I2 Mg1 O2 Sr2 (C2/m) (+2% equibiaxial strain in (001)) was studied in LDA, where its theoretical energy gap equals 3.1 eV.
Within GGA-PBEsol, Co1 Ni2 Zn1 (P4/mmm) is found to have a theoretical energy gap of 0.0 eV.
manganese(II) telluride (F$\bar{4}$3m) (+0.75% equibiaxial strain in (111)) was studied in r²SCAN, where its theoretical energy gap equals 0.7 eV. In experiments on MnTe (zincblende, F-43m), the band gap is 3.2 eV (film, metastable, MBE-grown).
Within B1WC, W3S2Se2Te2 (P3m1) (P3m1 order with 4% unlike pairs) is found to have a theoretical energy gap of 0.9 eV.
Within HSE06+D3(BJ), C24H28N2O4 (C2/c) (at 3 GPa) is found to have a theoretical energy gap of 2.1 eV.
Al1 Cu1 Sc1 Zn1 (F$\bar{4}$3m) was studied in WC, where its theoretical energy gap equals 0.0 eV.
Within GGA-PBEsol, Nb1 O4 V1 (Pmc2$_1$) is found to have a theoretical energy gap of 0.0 eV.
Within GGA-PBEsol, Rh3Co4Ti (Pmm2) (on the lattice of Rh3Co4Ni) is found to have a theoretical energy gap of 0.0 eV.
Within LDA, FeCu3Ni3 (I4mm) is found to have a theoretical energy gap of 0.0 eV.
Within vdW-DF2, Ge1 Rh1 Sc1 (P$\bar{6}$2m) (uniaxially strained by +1.6% along [11$\bar{2}$0], zero transverse strain) is found to have a theoretical energy gap of 0.0 eV.
Within r²SCAN, SrTaNO2 (Pmc21) is found to have a theoretical energy gap of 1.5 eV. Experimentally, SrTaNO2 (I4/mcm) has a band gap of 2.1 eV.
Within WC, Mg2 O8 Sb2 Sr1 (R$\bar{3}$) (+0.75% equibiaxial strain in (0001)) is found to have a theoretical energy gap of 2.1 eV.
Within LDA, Cu8 Fe2 Pt1 (C2/m) is found to have a theoretical energy gap of 0.0 eV.
Al2 Ga1 Ge1 Pt1 Sc3 Sn1 (Ima2) was studied in LDA, where its theoretical energy gap equals 0.0 eV.
Within HISS, In5 Pd1 Y3 (P$\bar{6}$2m) (uniaxial strain ∥ [1$\bar{1}$00]: -1.5%) is found to have a theoretical energy gap of 0.0 eV.
Within GAM, Ni5 V1 (C2/m) (cell parameters taken from NbNi$_5$) is found to have a theoretical energy gap of 0.0 eV.
Within TPSS, molybdenum phosphide (P6$_3$/mmc) (+2% equibiaxial strain in (0001)) is found to have a theoretical energy gap of 0.0 eV. As measured, unstrained MoP (P-6m2) has a band gap of 0 eV (a metal, no gap).
Within GGA-PBEsol, Al10 Ti1 W1 (P312) (+1.5% equibiaxial strain in (0001)) is found to have a theoretical energy gap of 0.0 eV.
MgAg2TeSe4 (Imma) was studied in HSE, where its theoretical energy gap equals 0.0 eV.
Os1 Pd6 Zn1 (P4/mmm) was studied in SCAN, where its theoretical energy gap equals 0.0 eV.
In1 Po2 Sc1 (P$\bar{3}$m1) was studied in r²SCAN, where its theoretical energy gap equals 0.0 eV.
In1 O6 Sb1 Sc2 (R3) was studied in B3LYP, where its theoretical energy gap equals 3.5 eV.
PtF4 (I41md) was studied in DD-RSH-CAM, where its theoretical energy gap equals 5.4 eV.
Within GW (G0W0@r²SCAN), Al1 Cl6 Sb1 (C2/m) (+1% (010) biaxial strain, out-of-plane dimension fixed) is found to have a theoretical energy gap of 6.1 eV.
Within HSE, Ni2 O6 Sn1 Zr1 (R3) (FM ordering) is found to have a theoretical energy gap of 4.4 eV.
Within DD-PBE0, La3 Nb1 O7 (Cmcm) is found to have a theoretical energy gap of 4.7 eV. Experiment gives La3 Nb1 O7 (phase not stated) a band gap of 3.9 eV (powder).
Co1 Ge4 (P3$_1$21) (cell parameters taken from RuGe$_4$) was studied in r²SCAN, where its theoretical energy gap equals 0.0 eV.
Within HSE, zirconium(IV) sulfide (Pmmn) is found to have a theoretical energy gap of 1.0 eV. Experiment gives ZrS2 (P-3m1) a band gap of 1.78 eV (single crystal, optical absorption).
Within HSE, Au5Sn (P2/m) (remark: doubtful) is found to have a theoretical energy gap of 0.0 eV. Experiment gives Au5Sn (R32) a band gap of 0 eV (a metal, no gap).
Within r²SCAN-L, SrCa2Ga4 (Immm) is found to have a theoretical energy gap of 0.0 eV.
Mg1 Na2 Se4 Sn1 (I$\bar{4}$) (cell parameters taken from MgAg$_2$SnSe$_4$) was studied in HSE, where its theoretical energy gap equals 3.1 eV.
Within GGA-PBEsol, silicon dioxide (I4$_1$/amd) is found to have a theoretical energy gap of 5.7 eV. Experimentally, SiO2 (quartz, P3121) has a band gap of 9.0 eV (approximate).